DFT results

Calculations on RbAsS2 (Cc) (+2% biaxial strain in the (010) plane, other dimensions held) with r2SCAN meta-GGA yield a total (electronic + ionic) dielectric constant of 7.5.

Calculations on InAlSb2 (P-4m2) (+2% biaxial strain in the (001) plane) with PBEsol on HSE06 bands with spin–orbit coupling (remark: doubtful: the result may have an error that comes from the set-up or the analysis) yield a direction-averaged μe at 300 K of 8311 cm² V⁻¹ s⁻¹, a 300 K electron mobility averaged within the strain plane of 8442 cm² V⁻¹ s⁻¹ and a 300 K electron mobility, perpendicular to the plane of strain of 8048 cm² V⁻¹ s⁻¹.

Measurements on H4NF (P63mc) find a volume of 10.17 Å³/atom (diffraction). Calculations on H4NF (P6_3mc) with DFT (PBEsol) yield an atomic volume of 9.9 A^3/atom.

Calculations on Y2FeZnC (P4/mmm) with optB86b-vdW yield an atomic volume of 17.7 A^3/atom.

Calculations on Zn5HgS2Te4 (P3m1) with r2SCAN meta-GGA yield a formation enthalpy of -0.55 eV per atom.

Calculations on Cs3RbLi2P2 (Pm) with DFT (PBEsol) yield a G_Hill of 6.14 GPa, an isotropic Young's modulus in the Voigt–Reuss–Hill (VRH) scheme of 16.36 GPa, an isotropic Poisson ratio (VRH) of 0.332, a longitudinal sound speed in the polycrystalline material of 2.629 km/s and an aggregate shear-wave velocity VS of 1.320 km/s.

With N12, we obtain for BaHCl2 (P2/m) a highest Γ-point phonon frequency of the simulation cell of 4428 cm-1.

Calculations on Sr3Sc2O5S (P4/mmm) with DFT (PBEsol) (remark: without LO-TO splitting) yield a highest optical phonon frequency at Γ of 733 cm-1.

With HSE06+D3(BJ), we obtain for TaReS3Te (P3m1) an elastic stiffness coefficient c33 of 117.7 GPa, an elastic stiffness coefficient c44 of 28.37 GPa and an isotropic Poisson ratio (VRH) of 0.229.

Calculations on Ta2MoN3 (R32) with r2SCAN meta-GGA yield a DOS within ~0.2 eV of EF of 0.380 states/eV per atom.

With r2SCAN meta-GGA, we obtain for HgZn3SeTe3 (P3m1) a frequency of the lowest Γ-point optical mode (negative values denote imaginary frequencies) of 22.36 cm-1.

Calculations on Rb2CdZn2O4 (C2/m) with MACE-MPA-0+D3(BJ) (machine-learned potential) yield a formation enthalpy of -1.44 eV per atom.